Crystal; Symmetry; Case; Method; Remark; Result; experiment
monoclinic AlMgO5P; No. 12; -; r2SCAN meta-GGA; -; magnetic moment 0.00 μB per atom; -
CsNa2Mn3As3; P4/nmm; -; r2SCAN meta-GGA; -; cell volume per atom 24.2 Å³ per atom; -
tetragonal NaTe2Tl; No. 87; -; r2SCAN+rVV10; -; magnetic moment 0.00 μB per atom; -
orthorhombic AgBaTe3Y; No. 63; -; r2SCAN+rVV10; -; "shear modulus 21 GPa; Young's modulus 53 GPa"; -
tetragonal lithium sodium sulfate; No. 82; -; G0W0@r2SCAN (without spin-orbit coupling, for such light atoms); -; "calculated minimum direct band gap (G0W0+SOC) 10.37 eV; calculated energy of the minimum direct gap above E_g in G₀W₀ with SO coupling 0.57 eV"; -
monoclinic Li2Ni3O6; No. 12; -; r2SCAN+U; -; cell volume per atom 9.0 Å³ per atom; -
tetragonal AgLaSb2; No. 129; -; r2SCAN meta-GGA; -; magnetic moment 0.00 μB per atom; -
tetragonal Cl6CrGeRb2; No. 139; -; r2SCAN+U+rVV10; -; formation enthalpy -1.58 eV/atom; -
Eu2IrPtSn4; Amm2; -; r2SCAN meta-GGA; -; magnetic moment 0.00 μB per atom; -
hexagonal B2LuOs3; No. 191; -; GGA-PBE; -; cell volume per atom 13.3 Å³ per atom; volume = 13.16 Å³/atom (diffraction)
NaSnAs; P63mc; -; HSEsol; -; calculated bandgap energy 0.71 eV; band gap = 0.65 eV (powder, diffuse reflectance)
monoclinic Mn5Na6Te8; No. 5; -; r2SCAN meta-GGA; the magnetic order is undecided; "maximum atomic magnetic moment μ_max 4.34 μ_B; saturation magnetisation μ_0M_s 0.10 T; energy gain of the FM state over the most stable alternative spin configuration -201 meV per magnetic atom"; -
BaMn4SiSb2; P4/mmm; -; r2SCAN meta-GGA; -; cell volume per atom 23.6 Å³ per atom; -
tetragonal GeHgTe4Tl2; No. 121; -; PBEsol, Reuss's bound at 300 K; -; Reuss-averaged bulk modulus at 300 K (PBEsol) 22.6 GPa; -
Sc6Ni16Ge7; Fm-3m; -; r2SCAN meta-GGA; the magnetic order is undecided; "maximum atomic magnetic moment μ_max 0.04 μ_B; saturation magnetisation μ_0M_s 0.03 T; magnitude of the spin polarization at the Fermi level 1 %; energy gain of the FM state over the most stable alternative spin configuration 3 meV per magnetic atom"; -
orthorhombic Ba5GeIrPb; No. 69; -; r2SCAN meta-GGA; -; formation enthalpy -0.56 eV/atom; -
Fr2TiF6; P63mc; -; HSE06 hybrid DFT; -; "calculated direct gap E_g^dir 7.35 eV; density ρ 5.18 g/cm³; E_compound − E_competing phases -66 meV/atom"; -
rhombohedral F3LiMg; No. 161; -; r2SCAN0; -; formation enthalpy -3.65 eV/atom; -
rhombohedral CoMgO6Sr3; No. 167; u: 6.0, double counting: following, kelvin: 600; PBEsol+DMFT at 600 K with U = 6 eV; -; magnetic-ion contribution to the states at the poorer edge of the DMFT gap (0 if there is no gap or a wide band sets it) 77 %; -
triclinic AlI7In2; No. 1; -; GGA-PBEsol; -; density ρ 4.40 g/cm³; -
orthorhombic AuCO3Rb; No. 51; -; HSE06+D3; -; "calculated direct gap E_g^dir 2.00 eV; density ρ 5.90 g/cm³"; -
rhombohedral BaMo2O6Sn; No. 160; -; r2SCAN meta-GGA; -; "density ρ 6.82 g/cm³; E_compound − E_competing phases 187 meV/atom; cohesive energy per atom 5.46 eV/atom; DOS at E_F 0.51 per eV per atom"; -
orthorhombic Cl6InSnY; No. 33; -; r2SCAN meta-GGA; -; "density ρ 3.04 g/cm³; E_compound − E_competing phases 75 meV/atom; cohesive energy per atom 3.67 eV/atom"; -
trigonal FeGa6MnN8; No. 156; -; r2SCAN meta-GGA; -; cell volume per atom 11.5 Å³ per atom; -
tetragonal CrO5Re; No. 85; -; r2SCAN+U; -; magnetic moment 0.00 μB per atom; -
orthorhombic chlorosilane; No. 36; -; HSE06+D3; -; magnetic moment 0.00 μB per atom; -
trigonal Ba2CoO6Pt; No. 164; double counting: following, kelvin: 600; PBEsol+DMFT at 600 K, paramagnetic; -; "E_g (DMFT, paramagnetic) 0.5 eV; max. long-lived local moment m_z (DMFT, PM phase) 1.0 μ_B; highest DMFT-calculated instantaneous local moment along the quantization axis 1.55 μ_B"; -
cubic manganese mononitride; No. 216; -; r2SCAN meta-GGA; -; formation enthalpy -0.44 eV/atom; -
cubic Fe4Sb12Tl; No. 204; j: 0.41, double counting: fixed, kelvin: 600; PBEsol+DMFT at 600 K with J = 0.41 eV and a fixed double counting; -; magnetic-ion contribution to the states at the poorer edge of the DMFT gap (0 if there is no gap or a wide band sets it) 0.0 %; -
monoclinic O8Pt3Sr2; No. 12; -; r2SCAN meta-GGA; -; compression modulus 137 GPa; -
orthorhombic AsRb; No. 19; start: r²SCAN; G0W0@r2SCAN; -; "minimum direct gap from r²SCAN-based G₀W₀ 1.67 eV; energy of the minimum direct gap above E_g in r²SCAN-based G₀W₀ 0.00 eV"; -
orthorhombic Ra2S4Si; No. 62; -; r2SCANh; -; "calculated direct gap E_g^dir 4.31 eV; density ρ 5.18 g/cm³; E_compound − E_competing phases -61 meV/atom"; -